Ca2Au2InGa3 (Cm) was studied in DFT (r2SCAN), where its average volume per atom equals 20.6 Å3/atom.

the yttrium telluride YTe (P6$_3$/mmc) was studied in r2SCAN+rVV10, where its average volume per atom equals 29.0 Å3/atom. Measurements on YTe (Fm-3m) find a volume of 28.30 Å³/atom (diffraction).

Within DFT (r2SCAN), YAg2 (I4/mmm) is found to have an average volume per atom of 21.2 Å3/atom.

Within DFT (r2SCAN), ordered Ba$_{0.125}$Ca$_{0.875}$ (Immm) is found to have an average volume per atom of 46.5 Å3/atom.

MnRh$_3$In$_2$ intermetallic (P$\bar{3}$m1) was studied in DFT (r2SCAN), where its average volume per atom equals 15.7 Å3/atom.

Ti4C3S (P63/mmc) was studied in DFT (r2SCAN), where its average volume per atom equals 11.3 Å3/atom.

HfRuGa (P-62m) was studied in DFT (r2SCAN), where its average volume per atom equals 16.1 Å3/atom.

the cesium magnesium zinc phosphide CsMg$_2$Zn$_2$P$_3$ (Pmmm) was studied in DFT (r2SCAN), where its average volume per atom equals 23.2 Å3/atom.

Within r2SCAN+rVV10, C$_{20}$H$_{11}$ClN$_2$O$_3$ (P$\bar{1}$) is found to have an average volume per atom of 10.0 Å3/atom.

Ba$_6$PdPtAu$_2$ intermetallic (R3) was studied in DFT (r2SCAN), where its average volume per atom equals 41.8 Å3/atom.

the praseodymium osmium hydride PrOsH$_5$ (Cmcm) was studied in DFT (r2SCAN), where its average volume per atom equals 9.6 Å3/atom.

Within r2SCAN+U, Cu3Mn4O12 (Im-3) is found to have an average volume per atom of 9.5 Å3/atom.

the silver palladium molybdenum oxide AgPdMoO$_5$ (C2/c) was studied in DFT (r2SCAN), where its average volume per atom equals 15.4 Å3/atom.

Within r2SCAN+rVV10, Ba$_2$MgBi$_2$ intermetallic (Ibam) is found to have an average volume per atom of 39.1 Å3/atom.

Within DFT (r2SCAN), the yttrium aluminum sulfide Y$_5$AlS$_4$ (I4/m) is found to have an average volume per atom of 22.4 Å3/atom.

Ag5Zn (P4/mmm) was studied in DFT (r2SCAN), where its average volume per atom equals 16.7 Å3/atom.

Within DFT (r2SCAN), SrZrTaIr2 (I-4m2) is found to have an average volume per atom of 22.1 Å3/atom.

the potassium actinium telluride KAcTe$_4$ (P4/nbm) was studied in r2SCAN+rVV10, where its average volume per atom equals 37.1 Å3/atom.

Co$_3$Ni$_2$ intermetallic (P4/mmm) was studied in DFT (r2SCAN), where its average volume per atom equals 10.7 Å3/atom.

Within r2SCAN+rVV10, Fr$_2$SnAs$_2$S$_6$ (P$\bar{3}$m1) is found to have an average volume per atom of 29.0 Å3/atom.

C15H11ClLiN3O4 (P-1) was studied in r2SCAN+rVV10, where its average volume per atom equals 9.9 Å3/atom.

NiPt8 (I4/mmm) was studied in DFT (r2SCAN), where its average volume per atom equals 15.1 Å3/atom.

Within DFT (r2SCAN), the titanium vanadium carbide Ti$_3$V$_3$C (Fd$\bar{3}$m) is found to have an average volume per atom of 13.7 Å3/atom.

Within DFT (r2SCAN), the lithium cerium thulium selenide Li$_2$CeTmSe$_4$ (P2/m) is found to have an average volume per atom of 23.9 Å3/atom.